rhombohedral Si₂Te₃ (space group R3̄m) by the RPA on formation and cohesion (on r2SCAN's orbitals) → formation energy by the RPA 0.07 eV per atom, cohesive energy by the RPA 3.04 eV per atom [observed: Si2Te3 (P-31c): formation enthalpy = -18.6 kcal/mol (298 K)]
cubic Ni₆GeSi (space group Fm3̄m) by the RPA on formation and cohesion (on r2SCAN's orbitals) → formation energy by the RPA -0.29 eV per atom, cohesive energy by the RPA 4.53 eV per atom
ScS (space group P63/mmc) by the RPA on formation and cohesion (on r2SCAN's orbitals) → formation energy by the RPA -1.99 eV per atom, cohesive energy by the RPA 5.32 eV per atom [observed: ScS (Fm-3m): formation enthalpy = -413 kJ/mol (powder, 298 K, mass-loss Knudsen effusion)]
rhombohedral Ga₈Ni₉Mg₂ (space group R3̄m) by the RPA on formation and cohesion (on r2SCAN's orbitals) → formation energy by the RPA -0.39 eV per atom, cohesive energy by the RPA 3.70 eV per atom
cubic LaSr₃Ge₄O₁₂ (space group Im3̄m) by the RPA on formation and cohesion (on r2SCAN's orbitals) → formation energy by the RPA -2.50 eV per atom